With PET-OMAD-S (machine-learned potential), we obtain for Cd<sub>4</sub>Zn<sub>4</sub>S<sub>5</sub>Se<sub>3</sub> in #160 a Voigt–Reuss–Hill shear modulus of 21.64 GPa, a polycrystalline Young's modulus (Hill) of 58.13 GPa, a C<sub>11</sub> of 89.38 GPa, a C<sub>12</sub> of 46.88 GPa, a C<sub>13</sub> of 42.53 GPa and a C<sub>33</sub> of 116.2 GPa.
Calculations on MoAuZn in #99 with PET-OMAD-S (machine-learned potential) yield a Voigt–Reuss–Hill shear modulus of 53.50 GPa, a polycrystalline Young's modulus (Hill) of 145.6 GPa, a C<sub>11</sub> of 282.9 GPa, a C<sub>12</sub> of 144.3 GPa, a C<sub>13</sub> of 140.6 GPa and a C<sub>33</sub> of 189.7 GPa.
Calculations on HfPb<sub>2</sub>SiO<sub>8</sub> in #119 with PET-OMat-S (machine-learned potential) yield a Voigt–Reuss–Hill shear modulus of 29.61 GPa, a polycrystalline Young's modulus (Hill) of 82.78 GPa, a C<sub>11</sub> of 196.6 GPa, a C<sub>12</sub> of 78.20 GPa, a C<sub>13</sub> of 97.23 GPa and a C<sub>33</sub> of 312.2 GPa.
Calculations on CaSi<sub>2</sub>Al<sub>2</sub> in #129 with PET-OMat-S (machine-learned potential) yield a Voigt–Reuss–Hill shear modulus of 9.59 GPa, a polycrystalline Young's modulus (Hill) of 27.46 GPa, a C<sub>11</sub> of 69.63 GPa, a C<sub>12</sub> of 65.38 GPa, a C<sub>13</sub> of 56.48 GPa and a C<sub>33</sub> of 107.7 GPa.
Calculations on In3PSb2 in Imm2 with DFT-PBEsol yield a Voigt–Reuss–Hill shear modulus of 23.38 GPa, a polycrystalline Young's modulus (Hill) of 60.51 GPa, a Poisson's ratio (Hill) of 0.294, a theoretical Vickers hardness (H<sub>v</sub>, empirical model) of 3.530 GPa, a longitudinal sound speed in the polycrystalline material of 3.825 km/s and an aggregate shear-wave velocity V<sub>S</sub> of 2.066 km/s.
With DFT-PBEsol, we obtain for KRb3Sr4Bi4 intermetallic in I4mm, tetragonal a Voigt–Reuss–Hill shear modulus of 6.15 GPa, a polycrystalline Young's modulus (Hill) of 16.23 GPa, a highest Γ-point phonon frequency of the simulation cell of 143.2 cm-1, an E<sub>mix</sub> (ref. RbSrBi and KSrBi, both P4/nmm) of 0.605 meV atom⁻¹, a Poisson's ratio (Hill) of 0.318 and a longitudinal sound speed in the polycrystalline material of 2.273 km/s.
Calculations on InGa<sub>3</sub>As<sub>3</sub>Sb in #6 with DFT-PBEsol yield a Voigt–Reuss–Hill shear modulus of 31.97 GPa, a polycrystalline Young's modulus (Hill) of 81.24 GPa, a Poisson's ratio (Hill) of 0.271, a theoretical Vickers hardness (H<sub>v</sub>, empirical model) of 4.828 GPa, a longitudinal sound speed in the polycrystalline material of 4.318 km/s and an aggregate shear-wave velocity V<sub>S</sub> of 2.421 km/s.
Calculations on Mn5S4Se in Cm with SevenNet-0 (machine-learned potential) (remark: not the ground state) yield a Voigt–Reuss–Hill shear modulus of 14.93 GPa, a polycrystalline Young's modulus (Hill) of 41.08 GPa, a Poisson's ratio (Hill) of 0.376, a longitudinal sound speed in the polycrystalline material of 4.677 km/s, an aggregate shear-wave velocity V<sub>S</sub> of 2.084 km/s and an elastic-constant Debye temperature T<sub>D</sub> of 245.2 K.
Calculations on Cd3Hg2Te5 in R3m with DFT-PBEsol yield a Voigt–Reuss–Hill shear modulus of 14.03 GPa, a polycrystalline Young's modulus (Hill) of 37.85 GPa, a C<sub>11</sub> of 64.51 GPa, a C<sub>12</sub> of 32.40 GPa, a C<sub>13</sub> of 28.09 GPa and a C<sub>33</sub> of 68.00 GPa.
Calculations on V4NiGa in Cmmm with MACE-MPA-0 (machine-learned potential) (remark: doubtful: the cell is unstable against strain in DFT) yield a Voigt–Reuss–Hill shear modulus of 44.72 GPa, a polycrystalline Young's modulus (Hill) of 121.9 GPa, a Poisson's ratio (Hill) of 0.363, a longitudinal sound speed in the polycrystalline material of 5.493 km/s, an aggregate shear-wave velocity V<sub>S</sub> of 2.549 km/s and an elastic-constant Debye temperature T<sub>D</sub> of 360.2 K.
With PET-OMat-S+D3(BJ) (machine-learned potential), we obtain for Cd<sub>3</sub>ZnSTe<sub>3</sub> in #160 a Voigt–Reuss–Hill shear modulus of 14.75 GPa, a polycrystalline Young's modulus (Hill) of 39.88 GPa, a C<sub>11</sub> of 68.31 GPa, a C<sub>12</sub> of 33.54 GPa, a C<sub>13</sub> of 30.51 GPa and a C<sub>33</sub> of 78.60 GPa.
With MACE-MPA-0 (machine-learned potential), we obtain for Hf<sub>2</sub>TaNbN<sub>4</sub> in #156 a Voigt–Reuss–Hill shear modulus of 166.9 GPa, a polycrystalline Young's modulus (Hill) of 425.1 GPa, a C<sub>11</sub> of 568.2 GPa, a C<sub>12</sub> of 206.1 GPa, a C<sub>13</sub> of 196.3 GPa and a C<sub>33</sub> of 488.4 GPa.
Calculations on CaAg<sub>2</sub>Sn in #123 with PET-OMat-S (machine-learned potential) yield a Voigt–Reuss–Hill shear modulus of 23.61 GPa, a polycrystalline Young's modulus (Hill) of 61.47 GPa, a C<sub>11</sub> of 74.37 GPa, a C<sub>12</sub> of 40.07 GPa, a C<sub>13</sub> of 34.07 GPa and a C<sub>33</sub> of 102.4 GPa.
With PET-OMAD-S (machine-learned potential), we obtain for Ba3PbSbSe2Br in Immm a Voigt–Reuss–Hill shear modulus of 14.71 GPa, a polycrystalline Young's modulus (Hill) of 38.55 GPa, a highest Γ-point phonon frequency of the simulation cell of 133.1 cm-1, a Poisson's ratio (Hill) of 0.310, a longitudinal sound speed in the polycrystalline material of 3.075 km/s and an aggregate shear-wave velocity V<sub>S</sub> of 1.612 km/s.
With PET-OMAD-S (machine-learned potential), we obtain for BaPtZnIn in R3m a Voigt–Reuss–Hill shear modulus of 14.12 GPa, a polycrystalline Young's modulus (Hill) of 38.78 GPa, a C<sub>11</sub> of 89.58 GPa, a C<sub>12</sub> of 59.70 GPa, a C<sub>13</sub> of 30.52 GPa and a C<sub>33</sub> of 60.50 GPa.
With DFT-PBEsol, we obtain for Sn<sub>2</sub>AuI<sub>7</sub> in #2 a Voigt–Reuss–Hill shear modulus of 8.63 GPa, a polycrystalline Young's modulus (Hill) of 21.63 GPa, a highest Γ-point phonon frequency of the simulation cell of 186.6 cm-1, a Poisson's ratio (Hill) of 0.253, a longitudinal sound speed in the polycrystalline material of 2.090 km/s and an aggregate shear-wave velocity V<sub>S</sub> of 1.201 km/s.
Calculations on MgCd<sub>2</sub>ZnS<sub>3</sub>O in #6 with MACE-MPA-0 (machine-learned potential) yield a Voigt–Reuss–Hill shear modulus of 19.89 GPa, a polycrystalline Young's modulus (Hill) of 53.85 GPa, a highest Γ-point phonon frequency of the simulation cell of 476.9 cm-1, an E<sub>mix</sub> (ref. MgCd<sub>2</sub>ZnO<sub>4</sub> and MgCd<sub>2</sub>ZnS<sub>4</sub>, both Pm) of 44.25 meV atom⁻¹, a Poisson's ratio (Hill) of 0.353 and a longitudinal sound speed in the polycrystalline material of 4.575 km/s.
Calculations on K2MgZnF6 in Fm-3m with DFT-PBEsol yield a Voigt–Reuss–Hill shear modulus of 40.85 GPa, a polycrystalline Young's modulus (Hill) of 104.1 GPa, a highest Γ-point phonon frequency of the simulation cell of 517.2 cm-1, an E<sub>mix</sub> (ref. KZnF<sub>3</sub> and KMgF<sub>3</sub>, both Pm-3m) of 1.546 meV atom⁻¹, a Poisson's ratio (Hill) of 0.274 and a longitudinal sound speed in the polycrystalline material of 6.031 km/s.
With DFT-PBEsol, we obtain for RbOsF<sub>6</sub> in #166 a Voigt–Reuss–Hill shear modulus of 6.46 GPa, a polycrystalline Young's modulus (Hill) of 16.85 GPa, a C<sub>11</sub> of 26.40 GPa, a C<sub>12</sub> of 12.12 GPa, a C<sub>13</sub> of 6.53 GPa and a C<sub>33</sub> of 26.07 GPa.
Calculations on Sc<sub>3</sub>InGaN<sub>5</sub> in #44 with DFT-PBEsol yield a Voigt–Reuss–Hill shear modulus of 116.9 GPa, a polycrystalline Young's modulus (Hill) of 294.7 GPa, a Poisson's ratio (Hill) of 0.261, a longitudinal sound speed in the polycrystalline material of 7.878 km/s and an aggregate shear-wave velocity V<sub>S</sub> of 4.483 km/s.
Calculations on La<sub>2</sub>NiZnSi<sub>2</sub> in #25 with PET-OMat-S (machine-learned potential) yield a Voigt–Reuss–Hill shear modulus of 39.09 GPa, a polycrystalline Young's modulus (Hill) of 100.8 GPa, a Poisson's ratio (Hill) of 0.289, a longitudinal sound speed in the polycrystalline material of 4.736 km/s, an aggregate shear-wave velocity V<sub>S</sub> of 2.579 km/s and an elastic-constant Debye temperature T<sub>D</sub> of 307.7 K.
Calculations on Hg<sub>6</sub>ZnS<sub>2</sub>Se<sub>5</sub> in #160 with DFT-PBEsol yield a Voigt–Reuss–Hill shear modulus of 15.63 GPa, a polycrystalline Young's modulus (Hill) of 42.83 GPa, a C<sub>11</sub> of 79.25 GPa, a C<sub>12</sub> of 42.70 GPa, a C<sub>13</sub> of 39.96 GPa and a C<sub>33</sub> of 90.67 GPa.
Calculations on SiSbSe<sub>3</sub> in #148 with rVV10 yield a Voigt–Reuss–Hill shear modulus of 14.67 GPa, a polycrystalline Young's modulus (Hill) of 37.91 GPa, a C<sub>11</sub> of 74.98 GPa, a C<sub>12</sub> of 28.57 GPa, a C<sub>13</sub> of 15.32 GPa and a C<sub>33</sub> of 33.26 GPa.
With DFT-PBEsol, we obtain for ordered Ga<sub>0.2</sub>In<sub>0.8</sub>N in #44 a Voigt–Reuss–Hill shear modulus of 59.80 GPa, a polycrystalline Young's modulus (Hill) of 157.4 GPa, a Poisson's ratio (Hill) of 0.316, a theoretical Vickers hardness (H<sub>v</sub>, empirical model) of 9.030 GPa, a longitudinal sound speed in the polycrystalline material of 5.716 km/s and an aggregate shear-wave velocity V<sub>S</sub> of 2.962 km/s.
Calculations on CaPdGa<sub>2</sub>Si in #44 with PET-OMat-S (machine-learned potential) yield a Voigt–Reuss–Hill shear modulus of 30.00 GPa, a polycrystalline Young's modulus (Hill) of 79.20 GPa, a Poisson's ratio (Hill) of 0.320, a longitudinal sound speed in the polycrystalline material of 4.514 km/s, an aggregate shear-wave velocity V<sub>S</sub> of 2.322 km/s and an elastic-constant Debye temperature T<sub>D</sub> of 291.4 K.
Calculations on NbV<sub>2</sub>Si<sub>6</sub> in #21 with PET-OMat-S (machine-learned potential) yield a Voigt–Reuss–Hill shear modulus of 126.0 GPa, a polycrystalline Young's modulus (Hill) of 303.6 GPa, a Poisson's ratio (Hill) of 0.205, a longitudinal sound speed in the polycrystalline material of 8.280 km/s, an aggregate shear-wave velocity V<sub>S</sub> of 5.043 km/s and an elastic-constant Debye temperature T<sub>D</sub> of 695.9 K.
When CsI (Pm-3m) is measured, the shear modulus is 7.1 GPa (cubic, 293 K, polycrystalline average calculated from single-crystal elastic data), the Young's modulus is 18 GPa, the C11 is 24.46 GPa (CsCl type, single crystal, 298 K), the C12 is 7.93 GPa (single crystal, 4.2 K) and the C44 is 6.29 GPa (CsCl type, single crystal, 298 K). With DFT-r2SCAN, we obtain for CsCl-type CsI in Pm-3m a Voigt–Reuss–Hill shear modulus of 7.47 GPa, a polycrystalline Young's modulus (Hill) of 18.62 GPa, a C<sub>11</sub> of 24.19 GPa, a C<sub>12</sub> of 6.21 GPa and a C<sub>44</sub> of 6.60 GPa.
When NiAl (Pm-3m) is measured, the shear modulus is 71.5 GPa (polycrystal, 295 K). When NiAl (B2, Pm-3m) is measured, the Young's modulus is 188 GPa (polycrystal, 298 K, stoichiometric). When NiAl (Pm-3m) is measured, the Poisson's ratio is 0.313 (298 K). With PET-OMAD-S (machine-learned potential), we obtain for nickel monoaluminide (NiAl) in #59 a Voigt–Reuss–Hill shear modulus of 61.96 GPa, a polycrystalline Young's modulus (Hill) of 163.8 GPa, a ΔE relative to the CsCl-type structure of 48.12 meV atom⁻¹, a Poisson's ratio (Hill) of 0.322, a longitudinal sound speed in the polycrystalline material of 6.278 km/s and an aggregate shear-wave velocity V<sub>S</sub> of 3.218 km/s.
Calculations on Zn<sub>2</sub>La<sub>2</sub>CuAgP<sub>4</sub> in #8 with DFT-PBEsol yield a Voigt–Reuss–Hill shear modulus of 30.39 GPa, a polycrystalline Young's modulus (Hill) of 82.07 GPa, a Poisson's ratio (Hill) of 0.350, a longitudinal sound speed in the polycrystalline material of 4.679 km/s, an aggregate shear-wave velocity V<sub>S</sub> of 2.247 km/s and an elastic-constant Debye temperature T<sub>D</sub> of 279.8 K.
With PET-OMat-S (machine-learned potential), we obtain for AuGaTe2 in I-42d a Voigt–Reuss–Hill shear modulus of 19.66 GPa, a polycrystalline Young's modulus (Hill) of 51.21 GPa, a C<sub>11</sub> of 60.45 GPa, a C<sub>12</sub> of 35.55 GPa, a C<sub>13</sub> of 34.53 GPa and a C<sub>33</sub> of 58.03 GPa.
Calculations on Zr<sub>4</sub>VWN<sub>6</sub> in #12 with SevenNet-0 (machine-learned potential) (remark: not the ground state) yield a Voigt–Reuss–Hill shear modulus of 45.02 GPa, a polycrystalline Young's modulus (Hill) of 127.8 GPa, a highest Γ-point phonon frequency of the simulation cell of 477.3 cm-1, a Poisson's ratio (Hill) of 0.419, a longitudinal sound speed in the polycrystalline material of 6.246 km/s and an aggregate shear-wave velocity V<sub>S</sub> of 2.325 km/s.
Calculations on BaSrMnTeO<sub>6</sub> in #216 with MACE-MPA-0 (machine-learned potential) (remark: not the ground state) yield a Voigt–Reuss–Hill shear modulus of 60.05 GPa, a polycrystalline Young's modulus (Hill) of 153.8 GPa, a highest Γ-point phonon frequency of the simulation cell of 693.9 cm-1, a Poisson's ratio (Hill) of 0.281, a longitudinal sound speed in the polycrystalline material of 5.773 km/s and an aggregate shear-wave velocity V<sub>S</sub> of 3.187 km/s.